[SOGGA] RhNi5In3Sn3 (Pmm2), neutral Sn vacancy (next to 3 In, 4 Ni and 2 Rh), 24-atom cell: density of states within about 0.4 eV of the Fermi level = 0.539 states/eV per atom
[GFN1-xTB (tight binding)] SnSiGe4C2 (No. 6): density of states within about 0.4 eV of the Fermi level = 0.252 states/eV per atom
[r2SCAN+SOC] La3Pd (No. 63): density of states within about 0.4 eV of the Fermi level = 1.274 states/eV per atom
[r2SCAN+D3(BJ)] Sn3PtS5Te3 (No. 8), Bi(Sn) defect (site 1 of 3), substituted fraction x = 1/6: density of states within about 0.4 eV of the Fermi level = 0.189 states/eV per atom
[PBEsol] Sc2SbS (R3m): density of states within about 0.4 eV of the Fermi level = 0.672 states/eV per atom
[LDA] Mn2AuS4 (No. 227): density of states within about 0.4 eV of the Fermi level = 0.627 states/eV per atom, spin polarisation near the Fermi level = -56.54 %, largest spin moment on one atom = 2.272 μB
[r2SCAN] Ag4Ga3 (No. 42): density of states within about 0.4 eV of the Fermi level = 0.321 states/eV per atom
[WC] BaCu2P4 (Fddd): density of states within about 0.4 eV of the Fermi level = 0.176 states/eV per atom
[LDA (VWN)] HfTiN2 (P-3m1), Ta substituting for Hf (site 2 of 2), 16.7% Ta: density of states within about 0.4 eV of the Fermi level = 0.377 states/eV per atom
[HSEsol] Au2Cu3InSn6 (No. 8), V(Sn)⁰ defect (next to 4 Cu), supercell size: 36 atoms: density of states within about 0.4 eV of the Fermi level = 0.333 states/eV per atom
[PBEsol] Y3Sc3RhPbSi (No. 174) (remark: doubtful: the average over energy may be far from the value at the Fermi level itself, and can even change the other way): density of states within about 0.4 eV of the Fermi level = 1.106 states/eV per atom
[r2SCAN] Ni2Cu3Al3 (No. 189): density of states within about 0.4 eV of the Fermi level = 0.291 states/eV per atom
[PBEsol] InGa5N5Sb (No. 156), As(N) defect (site 3 of 5), substituted fraction x = 1/15: density of states within about 0.4 eV of the Fermi level = 0.118 states/eV per atom
[OFR2] Pt4Cu2InGa (No. 139): density of states within about 0.4 eV of the Fermi level = 0.245 states/eV per atom
[r2SCAN] Nb3WAl2C2 (No. 156), P(C) defect (next to 6 Nb), substituted fraction x = 1/8: density of states within about 0.4 eV of the Fermi level = 0.385 states/eV per atom
[r2SCAN] BaPbTa2O6 (No. 123): density of states within about 0.4 eV of the Fermi level = 0.339 states/eV per atom
[r2SCAN+rVV10] MnCo7 (No. 225), V(Co)⁰ defect (next to 10 Co and 2 Mn), supercell size: 32 atoms: density of states within about 0.4 eV of the Fermi level = 0.719 states/eV per atom, spin polarisation near the Fermi level = -58.17 %, net spin moment of the cell = 62.36 μB, largest spin moment on one atom = 3.452 μB
[PBEsol] CrNi7 (No. 225): density of states within about 0.4 eV of the Fermi level = 1.562 states/eV per atom, spin polarisation near the Fermi level = -7.23 %, largest spin moment on one atom = 1.885 μB
[HSE12s] TiTaAl4 (No. 119), Sn(Al) defect (next to 8 Al and 4 Ti), substituted fraction x = 1/16: density of states within about 0.4 eV of the Fermi level = 0.408 states/eV per atom
[r2SCAN-L] Ag3Sb (P63/mmc): density of states within about 0.4 eV of the Fermi level = 0.287 states/eV per atom
[r2SCAN] MgPdGa (No. 187), Mg(Ga)⁰ defect, supercell size: 36 atoms: density of states within about 0.4 eV of the Fermi level = 0.300 states/eV per atom
[TPSS] Sc3Mn2IrSnGe2 (Amm2): density of states within about 0.4 eV of the Fermi level = 0.671 states/eV per atom, spin polarisation near the Fermi level = -24.00 %, largest spin moment on one atom = 3.275 μB
[r2SCAN] VNi2Si3 (R3m), neutral Ni vacancy (next to 5 Si and 3 V), 24-atom cell: density of states within about 0.4 eV of the Fermi level = 0.481 states/eV per atom
[r2SCAN-L] Li2MgIn (No. 225): density of states within about 0.4 eV of the Fermi level = 0.296 states/eV per atom
[HISS] BaCa2Mg9 (No. 12): density of states within about 0.4 eV of the Fermi level = 0.497 states/eV per atom
[HSEsol] barium silicide (BaSi2) (No. 166), Sr(Ba) defect, substituted fraction x = 1/8: density of states within about 0.4 eV of the Fermi level = 0.214 states/eV per atom
[OFR2] fcc elemental iron, Co(Fe) defect, dopant: Co, 12.5%: density of states within about 0.4 eV of the Fermi level = 1.132 states/eV per atom, spin polarisation near the Fermi level = -56.72 %, net spin moment of the cell = 19.84 μB, largest spin moment on one atom = 2.614 μB
[HSE06] V3C (No. 63), Ta(V) defect (15-fold site), substituted fraction x = 1/18: density of states within about 0.4 eV of the Fermi level = 0.345 states/eV per atom
[BEEF-vdW] ordered Sn0.125Ge0.25Si0.625 (No. 156), V(Sn)⁰ defect (next to 3 Ge and 1 Si), supercell size: 48 atoms: density of states within about 0.4 eV of the Fermi level = 0.142 states/eV per atom
[HSE06] Pd5AuIn3 (No. 193), V(Pd)⁰ defect (11-fold site), supercell size: 36 atoms: density of states within about 0.4 eV of the Fermi level = 0.293 states/eV per atom
[r2SCAN+rVV10] divanadium trioxide (V2O3) (No. 206): density of states within about 0.4 eV of the Fermi level = 0.476 states/eV per atom, spin polarisation near the Fermi level = 99.99 %, largest spin moment on one atom = 1.771 μB [lab value: ordered moment 0.4 μB (cubic bixbyite, for V, 4 K, neutron powder diffraction)]
[LDA] MgTi2CrIr2Al2 (No. 115): density of states within about 0.4 eV of the Fermi level = 0.502 states/eV per atom, largest spin moment on one atom = 1.137 μB